First-principles data

GaAlAs2 (P-4m2), lattice fixed to that of GaAlP2 | HSE06@PBE | calculated band gap: 1.87 eV
GaAl2N3 (I4/mmm), ε = +3% along [100], all other strain components zero | HSE06@PBE | calculated band gap: 3.59 eV [experiment: GaAl2N3 (alloy, P63mc): band gap = 4.87 eV (film, optical transmittance and reflectance)]